hybrid DFT (HSE06) run on BaAgCuAs2 (I-4m2) finished: electronic density of states near the Fermi level (within about 0.2 eV) = 0.189 states/eV per atom
PBEsol+SOC run on MnPt5 (Cmmm) finished: magnetization M = 0.7 μB/atom
DD-RSH-CAM run on Ba2BiTaO6 (C2/m), +1% biaxial strain in the (100) plane finished: theoretical minimum direct energy gap = 4.283 eV; vs lab value: Ba2BiTaO6 (R-3): band gap 3.2 eV (film, 40 nm, optical absorption)
WC run on geikielite (MgTiO3) (R-3) finished: theoretical electronic band gap = 3.5 eV; vs lab value: band gap 3.7 eV (298 K)
r²SCAN+D3(BJ) run on Sr2OIBr (Ima2) (remark: doubtful) finished: hole conductivity effective mass (directional harmonic mean) = 1.372 m_0
hybrid DFT (HSE06) run on Sc2HfNbGe2 (P-4m2) (remark: without LO-TO splitting) finished: maximum zone-center phonon frequency (no LO-TO splitting) = 254 cm-1
TASK run on AgInGa4S4Se4 (P-42m), +2.25% shear strain between [110] and [001] finished: theoretical electronic band gap = 1.5 eV
DFT-LDA run on TiCrNiAl (F-43m) finished: magnetization M = 0.7 μB/atom
rVV10 run on ScHBrI (R3m) finished: average electron effective mass = 1.20 m_0
hybrid DFT (HSE06) run on HfZrIn (P63/mmc) finished: vt (polycrystal) = 2.361 km s⁻¹, Debye temperature ΘD from the average sound velocity = 279.7 K
M06-HF run on B2Al4AsSb5 (P3m1), +4.5% shear strain between [0001] and [1-100] finished: theoretical minimum direct energy gap = 4.754 eV
r²SCAN0+SOC run on Rb2PoBr6 (I4/m) finished: theoretical minimum direct energy gap = 3.587 eV
DFT (r2SCAN) run on Al3GaN4 (P-43m) finished: theoretical density = 4.027 g/cm3, nearest-neighbor distance averaged over all atoms = 1.899 Å, lattice constant a = 4.401 Å, average distance between Ga and its 4 nearest neighbours = 1.951 Å, average distance between Al and its 4 nearest neighbours = 1.891 Å
optB88-vdW run on Y2Mn4SnSi3 (Amm2) finished: magnetization M = 0.7 μB/atom
hybrid DFT (HSE06) run on MnCo3 (R-3m) finished: atomic volume = 13 Å³/atom
DFT (r2SCAN) run on Cd3Se2Te (C222) finished: lowest zone-centre optic mode frequency (negative when imaginary) = 37.31 cm-1, orientation-averaged phonon thermal conductivity at 300 K = 4.226 W/(m K), average lattice thermal conductivity of the isotopically pure crystal at 300 K = 4.270 W/(m K)